Simulation summary

1. titanium disulfide (TiS2) [P-3m1, No. 164]: PBE+D3(BJ) K0 46 GPa; vs experiment: bulk modulus 45.9 GPa (by x-ray diffraction under pressure)
2. Pb2SnS3 [P-3m1, No. 164]: DFT-PBEsol (remark: doubtful) Voigt–Reuss–Hill shear modulus 33.27 GPa, Young's modulus (Voigt–Reuss–Hill average) 84.21 GPa, elastic stiffness coefficient c11 102.0 GPa, elastic stiffness coefficient c12 30.87 GPa, elastic stiffness coefficient c13 46.61 GPa, elastic stiffness coefficient c33 86.53 GPa
3. MnCoSn2 [Fm-3m, No. 225], -0.8% biaxial strain in the (111) plane: DFT-PBEsol (remark: not the ground state) a 6.359 Å, D_calc 9.087 g/cm^3, average nearest-neighbor distance ⟨dNN⟩ 2.724 Å, minimum distance from Mn to its nearest neighbors 2.727 Å, distance from manganese to the furthest atom in its first coordination sphere 2.831 Å, perpendicular strain ε⊥ along the (111) normal 3.849 %
4. MgZn2O3 [P3m1, No. 156]: GLLB-SC electron effective mass m* 0.32 m₀
5. wurtzite boron phosphide, at 5 GPa: WC V/N 11.5 Å^3/atom; vs experiment: BP (F-43m) at ambient pressure: volume 11.77 Å³/atom (diffraction)
6. platinum (Pt): revTPSS density of electronic states g(E) within roughly 0.2 eV on either side of the Fermi level 1.751 states/eV per atom, average Fermi velocity 4.366 10⁵ m/s, Voigt–Reuss–Hill shear modulus 63.33 GPa, Young's modulus (Voigt–Reuss–Hill average) 177.2 GPa, elastic stiffness coefficient c11 356.6 GPa, elastic stiffness coefficient c12 258.9 GPa; vs experiment: shear modulus 64 GPa (fcc), Young's modulus 170 GPa (fcc), C11 346.7 GPa (fcc, 298 K), C12 250.7 GPa (fcc, 298 K)
7. Cu2MnSiTe4 [I-42m, No. 121], at 4 GPa: revPBE density of electronic states g(E) within roughly 0.2 eV on either side of the Fermi level 0.147 states/eV per atom, spin polarization P close to the Fermi level -1.28 %, largest atomic spin magnetic moment 3.942 Bohr magnetons
8. ordered GaAs0.8Sb0.2 [Cm, No. 8]: PBE+D3 V/N 24.9 Å^3/atom
9. L12 Cu3Al: DFT-PBEsol V/N 12.0 Å^3/atom
10. stumpflite (PtSb): DFT-PBEsol D_calc 12.80 g/cm^3, average nearest-neighbor distance ⟨dNN⟩ 2.751 Å, a 4.166 Å, lattice parameter c 5.470 Å, Sb-site bond length averaged over the 6 nearest neighbours 2.767 Å; vs experiment: a = 4.13, c = 5.47 Å (NiAs type)
11. ordered CdS0.375Se0.625 [P2/m, No. 10]: DFT-PBEsol ΔEf -0.49 eV per atom
12. lead sesquioxide (Pb2O3) [Cmcm, No. 63], -2% uniaxial strain along [100]: DFT-PBEsol electron effective mass m* 0.50 m₀